Crystal; Space group; Case; experiment; Method; Remark; Result
Cd5Hg2S4Se3; R3m; -; -; DFT-r2SCAN; -; harmonic mean of the directional hole effective masses 0.208 mₑ
CH3F; P2_1/c; -; -; DD-RSH-CAM; -; calculated bandgap 13.25 eV
Cu3La3Sb4; I-43d; -1.5% biaxial strain in the (110) plane; -; DFT (LDA); -; calculated smallest valence-to-conduction band gap at the same k-point 0.256 eV
Pb2TiSnO6; P4/mmm; -; -; DFT-PBEsol; doubtful; me* 0.71 mₑ
CuAgPdO4; Imma; -0.5% biaxial strain in the (001) plane; -; PBEsol+DMFT; -; "largest lasting magnetic moment of any d shell in the paramagnetic regime 0.452 μ_B; largest instantaneous d-shell moment m_inst 1.137 μ_B; quasiparticle mass enhancement 1.987"
Li2GeTe3; P1; -; -; HSE12; doubtful: it includes the strain energy of another functional's geometry; ΔE relative to the Imm2 configuration 48.33 meV atom⁻¹
AlPt2Mg; P4/mmm; -; -; DFT-HSE06; -; "D(E) averaged from about 0.2 eV below to about 0.2 eV above EF 0.214 states/eV per atom; ⟨vF⟩ 9.537 10⁵ m/s"
InCs3F4; R3m; -; -; SevenNet-l3i5 (machine-learned potential); without LO-TO splitting; ω_max(Γ) 248 cm-1
C5H5N3S; P-1; -; -; r2SCAN+rVV10; -; V/N 10.3 Å3/atom
BeK2F4; I-42m; -; -; DFT-r2SCAN; -; "density 2.251 g/cm^3; nearest-neighbor distance averaged over all atoms 1.847 Å; cell parameter a 6.191 Å; lattice constant c 6.283 Å; K-site bond length averaged over the 4 nearest neighbours 2.548 Å"
LaMnIn5; P4/mmm; -1% biaxial strain in the (100) plane; -; PET-OMat-S (machine-learned potential); -; "energy relative to the unstrained structure 1.753 meV atom⁻¹; mean in-plane stress σ∥ (positive = tensile) -1.125 GPa"
Ru2Si; P-62m; -; -; TM; -; D(E) averaged from about 0.2 eV below to about 0.2 eV above EF 1.273 states/eV per atom
Pb7SnS8; Fm-3m; -; -; DFT-r2SCAN; doubtful: the gap is so narrow that the bands may be inverted; harmonic mean of the directional hole effective masses 0.081 mₑ
La2Ni4ZnGa3; P-4m2; -; -; DFT-PBEsol; -; D(E) averaged from about 0.2 eV below to about 0.2 eV above EF 0.783 states/eV per atom
C32H16O6; P2_1/c; at 2 GPa; C32H16O6 (P21/c) at ambient pressure: volume = 10.56 Å³/atom (diffraction); rVV10; -; V/N 9.1 Å3/atom
In3Pt2; P-3m1; -4.5% uniaxial strain along [0001]; -; DFT-PBEsol; doubtful; energy relative to the unstrained structure 21.26 meV atom⁻¹
Cr2BaO4; Imma; -; -; DFT-r2SCAN; not the ground state; formation energy per atom -2.42 eV per atom
MgCdS2; P3m1; +2% biaxial strain in the (10-10) plane; -; DFT-HSE06; -; "lattice constant c 6.758 Å; density 3.396 g/cm^3; nearest-neighbor distance averaged over all atoms 2.494 Å; min. Mg–1NN distance 2.478 Å; distance from Mg to its farthest first-shell neighbor 2.495 Å; relative change in the (10-10) interplanar spacing -2.045 %"
Si20H46N2O2Zn2; P-1; -; -; rVV10; -; V/N 13.4 Å3/atom
CdAg2AuSc4; R-3m; -; -; DFT-PBEsol; -; "D(E) averaged from about 0.2 eV below to about 0.2 eV above EF 0.923 states/eV per atom; Hill-averaged shear modulus GH 35.39 GPa; Young's modulus E in the Hill approximation 94.23 GPa; C11 152.2 GPa; C12 71.49 GPa; C13 55.19 GPa"
Zr3Te2Se; R32; -; -; DFT-PBEsol; -; "cell parameter a 6.367 Å; lattice constant c 11.32 Å; density 7.616 g/cm^3; nearest-neighbor distance averaged over all atoms 2.822 Å"
ZnIr2Mn; Fm-3m; -; -; DFT-r2SCAN; not the ground state; net magnetic moment μ 0.81 Bohr magnetons per atom
ZnTiLa2As2O2; P-4m2; +1.5% uniaxial strain along [100]; -; PET-MAD-S 1.6 (machine-learned potential); -; V/N 19.2 Å3/atom
ordered Hf2.5Ti0.5CN2; C2/m; +1.5% biaxial strain in the (001) plane; -; DFT-PBEsol; -; V/N 11.6 Å3/atom
double perovskite Ba2MnMoO6; Fm-3m; -; -; DFT-PBEsol; doubtful; B0 110 GPa
PbS; Cmcm; at 8 GPa; -; DFT-HSE06; -; median photon energy of the optical transitions 3.721 eV
PtCo2MoSi5; Cm; on the lattice of MoCo2NiSi5; -; BEEF-vdW; -; calculated bandgap 0.00 eV
IrErSi3; I4mm; -; -; DFT-PBEsol; -; calculated bandgap 0.00 eV
Pt3SSe5; P31m; +1% uniaxial strain along [11-20]; -; CHGNet 0.3.0+D3(BJ) (machine-learned potential); doubtful: it relaxed to a cell whose proportions differ from the given one's by over 8%; "energy relative to the unstrained structure 0.279 meV atom⁻¹; σ_uniaxial (tensile > 0) 0.556 GPa"
VFe2B4; Immm; -; -; DFT-r2SCAN; -; net magnetic moment μ 0.41 Bohr magnetons per atom
CrV3Zr2; R-3m; -; -; DFT (LDA); doubtful: it includes the strain energy of another functional's geometry; formation energy per atom 0.03 eV per atom
ordered FrZn0.5Cd0.5As; P-6m2; +1% biaxial strain in the (0001) plane; -; PET-MAD-S 1.6 (machine-learned potential); -; V/N 34.9 Å3/atom